Calculated properties

1. LuCo<sub>2</sub>Ge<sub>2</sub> (space group Fmmm): DFT-HSE06 volume 15.0 Å³ per atom
2. Cs<sub>2</sub>Ag<sub>2</sub>ZnHgSe<sub>4</sub> (space group C222): AM05 volume 27.4 Å³ per atom
3. NbNi3 (space group Pmmn): DFT-HSE06 volume 11.9 Å³ per atom; vs experiment: volume 12.32 Å³/atom (diffraction)
4. HgHBr (space group P1): PET-OMat-S (machine-learned potential) volume 30.1 Å³ per atom
5. Y<sub>2</sub>Sc<sub>6</sub>C (space group Fm-3m): SevenNet-0 (machine-learned potential) volume 24.6 Å³ per atom
6. Pd<sub>3</sub>Cd (space group R-3m): DFT (LDA) volume 15.1 Å³ per atom
7. Li<sub>2</sub>ZrO<sub>3</sub> (space group Cmmm): DFT-HSE06 volume 10.7 Å³ per atom
8. AuCd2Ga (space group R3m): DFT-PBEsol volume 21.1 Å³ per atom
9. fluorite-type PtSn<sub>2</sub>: vdW-DF volume 25.3 Å³ per atom; vs experiment: volume 22.25 Å³/atom (diffraction)
10. Ba<sub>2</sub>Al<sub>3</sub>GaTe<sub>8</sub> (space group P-42m): DFT-HSE06 volume 35.7 Å³ per atom
11. YGeBi (space group Cmcm): DFT-HSE06 volume 25.4 Å³ per atom
12. AlNbO<sub>4</sub> (space group P2/c): DFT-PBEsol volume 10.0 Å³ per atom
13. MgIn<sub>2</sub>HfO<sub>6</sub> (space group R3), uniaxial strain ∥ [11-20]: -1.5%: DFT-r2SCAN volume 12.0 Å³ per atom
14. CaCu2Sn2 (space group C2/m), -0.5% uniaxial strain along [001]: r²SCAN+D3(BJ) volume 20.6 Å³ per atom
15. SbTe<sub>2</sub> (space group C2/m): rVV10 volume 35.4 Å³ per atom
16. BaSrMo<sub>2</sub>O<sub>8</sub> (space group Pm), biaxially strained by -1.6% in the (100) plane: DFT-r2SCAN volume 16.2 Å³ per atom
17. ScInN<sub>2</sub> (space group P4/nmm): DFT-r2SCAN volume 12.1 Å³ per atom
18. ZrSn<sub>2</sub>N<sub>4</sub> (space group R3m): PET-OMAD-S+D3(BJ) (machine-learned potential) volume 13.1 Å³ per atom
19. HgAs<sub>2</sub> (space group Pna2<sub>1</sub>): DFT-HSE06 volume 27.5 Å³ per atom
20. LaSbO<sub>4</sub> (space group I4<sub>1</sub>/a): DFT-PBEsol volume 14.1 Å³ per atom
21. Hf<sub>2</sub>AlSi<sub>2</sub> (space group Immm), biaxially strained by -1.6% in the (010) plane: DFT-r2SCAN volume 16.3 Å³ per atom
22. CsPbBr<sub>3</sub> (space group I4/mcm): TPSS volume 42.2 Å³ per atom; vs experiment: CsPbBr3 (Pnma): volume 39.83 Å³/atom (diffraction)
23. TiNbCu (space group P4/nmm): DFT-r2SCAN volume 15.4 Å³ per atom
24. Ta7NbMo4 (space group I4/mmm): HSE03 volume 17.1 Å³ per atom